1. monazite-type yttrium phosphate: DD-r2SCANH with spin-orbit coupling computed electronic band gap 9.37 eV [measured: YPO4 (I41/amd): optical gap = 8.55 eV (powder, 7 K, exciton peak in VUV luminescence excitation spectrum)]
2. Mg5V3O8 in #166: r2SCAN+U formation enthalpy -2.70 eV atom⁻¹
3. SrAu4S3 in #129: r2SCAN meta-GGA computed lowest direct bandgap 0.09 eV
4. SrCrCoPdP3 in #12: r2SCAN meta-GGA mass per unit volume 5.42 g cm⁻³, energy relative to the most stable decomposition products 128 meV atom⁻¹, crystal binding energy relative to isolated atoms 4.14 eV atom⁻¹, electronic density of states at the Fermi level N(E_F) 0.37 per eV per atom
5. BaHfWO6 in #2: r2SCAN meta-GGA computed electronic band gap 4.02 eV
6. YSiB in #187: r2SCAN meta-GGA magnetic moment 0.00 μ_B/atom
7. SrCaWO5 in #19: r2SCAN meta-GGA volume per atom 13.2 Å3/atom
8. Y6FeNi in #11, (11-1) facet: r2SCAN meta-GGA work function 3.00 eV